DFT (r2SCAN) run on trigonal MgSr3Sb2O9 in P-3m1 (remark: has imaginary modes; without LO-TO splitting) finished: maximum zone-center phonon frequency (no LO-TO splitting) = 814 1/cm
r2SCAN+U run on monoclinic VZrCa2O6 in P21/c (remark: without LO-TO splitting) finished: maximum zone-center phonon frequency (no LO-TO splitting) = 790 1/cm
DFT (r2SCAN) run on Ca2AuN in R3m (remark: has imaginary modes; without LO-TO splitting) finished: maximum zone-center phonon frequency (no LO-TO splitting) = 402 1/cm
r2SCAN+U run on orthorhombic NiMg14CaO16 in Pmmm (remark: without LO-TO splitting) finished: maximum zone-center phonon frequency (no LO-TO splitting) = 661 1/cm
DFT (r2SCAN) run on hexagonal GaMnSm3S7 in P63 (remark: without LO-TO splitting) finished: maximum zone-center phonon frequency (no LO-TO splitting) = 383 1/cm
DFT (r2SCAN) run on fergusonite lanthanum orthoniobate (remark: without LO-TO splitting) finished: maximum zone-center phonon frequency (no LO-TO splitting) = 803 1/cm; vs measured: highest zone-centre phonon 803.4 cm⁻¹ (monoclinic fergusonite, powder, 300 K, Raman spectroscopy)
DFT (r2SCAN) run on orthorhombic Al5O3N3 in Pmm2 (remark: without LO-TO splitting) finished: maximum zone-center phonon frequency (no LO-TO splitting) = 1026 1/cm
DFT (r2SCAN) run on rhombohedral Sr6YScB6O18 in R-3 (remark: without LO-TO splitting) finished: maximum zone-center phonon frequency (no LO-TO splitting) = 1320 1/cm
DFT (r2SCAN) run on tetragonal CaZrAs2O8 in I-4m2 (remark: without LO-TO splitting) finished: maximum zone-center phonon frequency (no LO-TO splitting) = 913 1/cm
DFT (r2SCAN) run on double perovskite InSr2SbO6 (remark: without LO-TO splitting) finished: maximum zone-center phonon frequency (no LO-TO splitting) = 740 1/cm
DFT (r2SCAN) run on orthorhombic Cu3Ca2O5 in Cmmm (remark: without LO-TO splitting) finished: maximum zone-center phonon frequency (no LO-TO splitting) = 625 1/cm
DFT (r2SCAN) run on hexagonal SnPtY in P-62m (remark: without LO-TO splitting) finished: maximum zone-center phonon frequency (no LO-TO splitting) = 189 1/cm
r2SCAN+rVV10 run on CsBiCdTe3 in Cmcm (remark: has imaginary modes; without LO-TO splitting) finished: maximum zone-center phonon frequency (no LO-TO splitting) = 158 1/cm
DFT (r2SCAN) run on monoclinic lithium beryllium silicate (Li2BeSiO4) in Pc (remark: without LO-TO splitting) finished: maximum zone-center phonon frequency (no LO-TO splitting) = 983 1/cm
r2SCAN+rVV10 run on triclinic AlGaMgTe3Se in P1 (remark: without LO-TO splitting) finished: maximum zone-center phonon frequency (no LO-TO splitting) = 341 1/cm
DFT (r2SCAN) run on orthorhombic perovskite sodium magnesium trifluoride (remark: without LO-TO splitting) finished: maximum zone-center phonon frequency (no LO-TO splitting) = 500 1/cm
DFT (r2SCAN) run on tetragonal InPdAgF6 in P42nm (remark: has imaginary modes; without LO-TO splitting) finished: maximum zone-center phonon frequency (no LO-TO splitting) = 511 1/cm
DFT (r2SCAN) run on hexagonal Nb3K3Si2O13 in P-62c (remark: has imaginary modes; without LO-TO splitting) finished: maximum zone-center phonon frequency (no LO-TO splitting) = 1131 1/cm
r2SCAN+rVV10 run on TeSe2 in P-3m1 (remark: has imaginary modes; without LO-TO splitting) finished: maximum zone-center phonon frequency (no LO-TO splitting) = 218 1/cm
r2SCAN+U run on Ca2TiWO6 in P21/c (remark: without LO-TO splitting) finished: maximum zone-center phonon frequency (no LO-TO splitting) = 755 1/cm
r2SCAN+rVV10 run on rhombohedral stannic sulfide (SnS2) in R-3m (remark: without LO-TO splitting) finished: maximum zone-center phonon frequency (no LO-TO splitting) = 361 1/cm; vs measured: SnS2 (P-3m1): highest zone-centre phonon 339 cm⁻¹ (single crystal, room-temperature far-infrared reflectivity)
r2SCAN+U run on trigonal Ni2SrF6 in P-31m (remark: without LO-TO splitting) finished: maximum zone-center phonon frequency (no LO-TO splitting) = 465 1/cm
r2SCAN+U run on monoclinic Mn2Na3SbO6 in C2/m (remark: without LO-TO splitting) finished: maximum zone-center phonon frequency (no LO-TO splitting) = 596 1/cm
DFT (r2SCAN) run on monoclinic RuErSr2O6 in P21/c (remark: without LO-TO splitting) finished: maximum zone-center phonon frequency (no LO-TO splitting) = 771 1/cm
DFT (r2SCAN) run on monoclinic Sr2CuP2O8 in C2/m (remark: without LO-TO splitting) finished: maximum zone-center phonon frequency (no LO-TO splitting) = 1128 1/cm
PBEsol+U run on monoclinic copper difluoride (remark: without LO-TO splitting) finished: maximum zone-center phonon frequency (no LO-TO splitting) = 546 1/cm
DFT (r2SCAN) run on monoclinic Mo2MnS4 in C2/m (remark: without LO-TO splitting) finished: maximum zone-center phonon frequency (no LO-TO splitting) = 424 1/cm
DFT (r2SCAN) run on Al11O15N in P1 (remark: without LO-TO splitting) finished: maximum zone-center phonon frequency (no LO-TO splitting) = 935 1/cm
DFT (r2SCAN) run on KPb in I41/acd (remark: without LO-TO splitting) finished: maximum zone-center phonon frequency (no LO-TO splitting) = 134 1/cm
DFT (r2SCAN) run on tetragonal indium(II) oxide (InO) in I4/mmm (remark: without LO-TO splitting) finished: maximum zone-center phonon frequency (no LO-TO splitting) = 529 1/cm
r2SCAN+U run on monoclinic VO2Te in C2/m (remark: has imaginary modes; without LO-TO splitting) finished: maximum zone-center phonon frequency (no LO-TO splitting) = 483 1/cm
DFT (r2SCAN) run on rhombohedral yttrium cyanamide (Y2(CN2)3) in R-3c (remark: without LO-TO splitting) finished: maximum zone-center phonon frequency (no LO-TO splitting) = 2257 1/cm